Compound  Space group  System  Method  Average volume per atom [Å³/atom]  experimental value
Mg2HgGe  Fm-3m  -  HSE  20.2  -
MgCdO2  R-3m  +2% (0001) biaxial strain  DFT-LDA  11.1  -
PbSi2CGe2  P3m1  +1% (11-20) biaxial strain  HISS  20.2  -
CaMgIn  P4/nmm  under 2 GPa pressure  HSE  26.9  -
AuAsTe4  C2/m  +1.5% uniaxial deformation along [100]  GGA-PBEsol  26.2  -
silver indium ditelluride  I-42d  -  rMS-RPBEl  34.3  volume 33.02 Å³/atom (diffraction)
In2B4As3Sb3  P3m1  -  PET-MAD-S 1.6 (machine-learned potential)  20.4  -
Ca2Ag2SeTeF2  P4mm  -  DFT-LDA  18.1  -